DFT results

DFT (r2SCAN) run on rhombohedral BaZnGe₂O₆ (R3̄, No. 148), on the lattice of SrZnGe2O6 finished: elastic constant C13 = 75.40 GPa, elastic constant C33 = 259.6 GPa, elastic constant C44 = 28.94 GPa, Hill-averaged Poisson ratio = 0.334, vL (polycrystal) = 6.359 km/s, transverse sound velocity vt of the polycrystalline aggregate = 3.174 km/s
r2SCAN+D4 run on triclinic C₁₀H₂₄Cu₂N₄O₈ (P1̄, No. 2), at 1 GPa (remark: not the ground state) finished: magnetic moment = 0.04 μB/atom
r2SCAN+rVV10 run on orthorhombic V-Mn-Ir-Ni compound VMnIrNi (Pmmm, No. 47) (remark: doubtful) finished: magnetic moment = 0.59 μB/atom
optPBE-vdW run on tetragonal Hg-Cu compound Hg₄Cu₃ (I4/mmm, No. 139) finished: near-Fermi-level density of states (DOS, window half-width ≈ 0.2 eV) = 0.326 states/eV per atom
MACE-MPA-0+D3(BJ) (machine-learned potential) run on tetragonal Cu₂Sb₂O₂SSe (P4mm, No. 99) finished: bulk elastic modulus = 94 GPa
HISS+SOC run on monoclinic Pd-Al-Sn compound Pd₂AlSn (P2₁/c, No. 14) finished: near-Fermi-level density of states (DOS, window half-width ≈ 0.4 eV) = 0.218 states/eV per atom
DFT (r2SCAN) run on Sc3ZrIn2C2 (P-3m1) finished: mass per unit volume = 5.366 g/cm3, avg. NN distance rNN = 2.522 angstrom, lattice parameter along the a axis = 3.355 angstrom, c lattice constant = 30.45 angstrom, average of the 3 shortest interatomic distances from the Sc site = 2.305 angstrom
hybrid DFT (HSE06) run on orthorhombic Ag₂MgGeS₂Se₂ (Fmm2, No. 42) finished: computed bandgap energy = 1.43 eV
DFT-PBEsol run on cubic Ni-Hg compound Ni₇Hg (Fm3̄m, No. 225) finished: near-Fermi-level density of states (DOS, window half-width ≈ 0.2 eV) = 1.442 states/eV per atom, spin polarization around the Fermi energy = -71.77 %, G_VRH = 85.52 GPa, isotropic Young's modulus in the Voigt–Reuss–Hill (VRH) scheme = 225.2 GPa, elastic constant C11 = 272.2 GPa, elastic constant C12 = 170.7 GPa
DFT-PBEsol run on 2H-ScCuO₂, +1.5% uniaxial strain along [0001] finished: V/N = 12.7 A^3/atom; vs experiment: unstrained ScCuO2 (P63/mmc): volume = 12.79 Å³/atom (300 K, diffraction)
EAM (force field) run on tetragonal Co-Ni compound Co₃Ni₂ (P4/mmm, No. 123) finished: G_VRH = 71.16 GPa, isotropic Young's modulus in the Voigt–Reuss–Hill (VRH) scheme = 188.6 GPa, elastic constant C11 = 303.7 GPa, elastic constant C12 = 81.83 GPa, elastic constant C13 = 154.1 GPa, elastic constant C33 = 226.8 GPa
rMS-RPBEl run on delta-Al₃Ni₂ finished: near-Fermi-level density of states (DOS, window half-width ≈ 0.2 eV) = 0.261 states/eV per atom